PBEsol predicts that IrO2 (P42/mnm) (remark: without LO-TO splitting) has a top zone-centre optical mode of 750 cm-1. In experiments on IrO2 (P42/mnm), the highest zone-centre phonon is 752 cm⁻¹ (rutile, Raman scattering).
PET-OMat-S (machine-learned potential) predicts that Hf2Ti2VSi3 (No. 6) (biaxial ε∥ = +0.75%, (010) plane) has an average volume per atom of 16.7 Å³/atom.
PBE+SOC predicts that a two-dimensional (2D) nanosheet of ordered ZrS1.5Se0.5 has an electron affinity (EA) of 5.27 eV.
LDA gives ordered W0.5Mo0.5O3 (No. 139) (under 5 GPa) an average volume per atom of 13.2 Å³/atom.
PBE+D3(BJ) predicts that HfZrSe2Te2 (No. 6) has a density of states N(E) averaged over approximately EF ± 0.2 eV of 0.219 states/eV per atom, an orientationally averaged unscreened plasma frequency of 1.971 eV and a mean ρ0 × λ over crystal directions of 55.15 10⁻¹⁶ Ω m².
LDA gives In2Al4NSb5 (No. 156) (under 1.5 GPa) an average volume per atom of 26.4 Å³/atom.
revPBE gives a sheet of PbSnO2 (remark: doubtful) an IP of 5.38 eV.
WC gives ordered Hf0.5Zr0.5S2 (No. 10) (biaxial ε∥ = +2%, (100) plane) a directional harmonic mean hole mass ⟨1/mh*⟩⁻¹ of 0.652 mₑ.
PBEsol predicts that ordered Ga0.2Al0.8P (No. 8) (under biaxial strain of +2% in the (001) plane, other dimensions fixed) has a calculated direct gap Eg,dir of 1.843 eV.
PBE predicts that CdHgSSe (No. 156) (remark: doubtful) has an arithmetic mean of the Voigt and Reuss shear moduli of 14.10 GPa, an aggregate Young's modulus Y (VRH) of 38.45 GPa, an elastic stiffness c11 of 66.72 GPa, an elastic stiffness c12 of 40.93 GPa, an elastic stiffness c13 of 31.98 GPa and an elastic stiffness c33 of 77.55 GPa.
WC gives Ni5Ga3 (No. 65) a density of states N(E) averaged over approximately EF ± 0.2 eV of 0.499 states/eV per atom.
PBEsol predicts that In4PAsSb2 (No. 8) has a unit cell dimension a of 14.71 Å, a lattice constant b of 4.420 Å, a c of 7.655 Å, a mass density of 5.481 g/cc, a mean nearest-neighbor separation of 2.642 Å and a ∠(a, c) of the conventional cell of 100.0 deg.
GLLB-SC predicts that magnesium oxide (MgO) has a directional harmonic mean hole mass ⟨1/mh*⟩⁻¹ of 1.065 mₑ.
SCAN predicts that WMo2 (No. 164) (biaxial ε∥ = -0.5%, (0001) plane) has a density of states N(E) averaged over approximately EF ± 0.2 eV of 0.495 states/eV per atom, a ⟨vF⟩ of 8.236 10⁵ m/s, a strain energy of 1.259 meV per atom and an avg. in-plane stress (+ = tension) of -2.421 GPa.
PBEsol predicts that FePdAs2Se2 (No. 4) has a unit cell dimension a of 5.850 Å, a lattice constant b of 5.846 Å, a c of 5.867 Å, a mass density of 7.781 g/cc, a mean nearest-neighbor separation of 2.356 Å and a ∠(a, c) of the conventional cell of 90.54 deg.
MACE-MPA-0+D3(BJ) (machine-learned potential) predicts that Na2CaZrO4 (P-1) has an incompressibility of 89 GPa.
SevenNet-l3i5 (machine-learned potential) gives Ba3ZnP2O (No. 123) a formation energy per atom of -1.29 eV per atom.
PBEsol predicts that a two-dimensional (2D) nanosheet of Bi2BrICl4 (biaxially strained in plane by +1.5%) (remark: doubtful) has an IP of 7.31 eV.
PBEsol gives W3MoO12 (P4) (remark: doubtful) an electron effective mass of 0.24 mₑ.
revPBE gives fluorite-type cobalt disilicide a density of states N(E) averaged over approximately EF ± 0.2 eV of 0.354 states/eV per atom and a ⟨vF⟩ of 7.357 10⁵ m/s.
r²SCAN predicts that In2Al3P2As3 (R3m) (at 4 GPa) has a unit cell dimension a of 4.007 Å, a c of 49.28 Å, a mass density of 4.342 g/cc, a mean nearest-neighbor separation of 2.423 Å, a d_min(As–first shell) of 2.400 Å and a largest As–ligand distance in the first coordination shell of 2.595 Å.
PBEsol gives cubic K2SiF6 (Fm-3m) (+3% uniaxial strain along [111]) a low-frequency dielectric constant of 6.5.
PBE gives InBAl2N4 (No. 6) an electron effective mass of 0.27 mₑ.
optB88-vdW predicts that lanthanum aluminate (LaAlO3) (No. 140) has an average volume per atom of 11.2 Å³/atom. Experimentally, LaAlO3 (Pm-3m) has a volume of 11.11 Å³/atom (diffraction).
PET-MAD-S 1.6 (machine-learned potential) gives WSiO4 (No. 30) an average volume per atom of 9.2 Å³/atom.
PBEsol gives VSeO4 (No. 14) (spins antiparallel between neighbouring (010) planes) a highest spin moment of any atom of 0.637 Bohr magnetons and an energy relative to the solution obtained from ferromagnetic initial spins of 1.08 meV per V atom.
MACE-MPA-0 (machine-learned potential) predicts that SnGe2C (R3m) has a lowest optical phonon frequency at Γ (imaginary shown as negative) of 74.50 cm-1.
MACE-MPA-0+D3(BJ) (machine-learned potential) predicts that a two-dimensional (2D) nanosheet of platinum dioxide (PtO2) (biaxially strained in plane by +1.6%) (remark: without LO-TO splitting) has a top zone-centre optical mode of 498 cm-1.
PBEsol gives InGa3Al2P6 (R3) (+1% uniaxial strain along [1-100]) a directional harmonic mean hole mass ⟨1/mh*⟩⁻¹ of 0.292 mₑ, a strain energy of 0.750 meV per atom and an applied uniaxial stress (σ > 0 for tension) of 1.200 GPa.
PET-OMat-S (machine-learned potential) gives Tl2Ga2SeTe3 (No. 25) (under 4.5 GPa) an average volume per atom of 26.3 Å³/atom.
PBEsol predicts that ordered Mg0.4Zn0.6O (No. 44) (-3% [100] uniaxial strain) has an electron effective mass of 0.24 mₑ.
TPSS gives IrGe (No. 62) (biaxial ε∥ = -1%, (001) plane) an average volume per atom of 15.5 Å³/atom. When unstrained IrGe (Pnma) is measured, the volume is 15.37 Å³/atom (diffraction).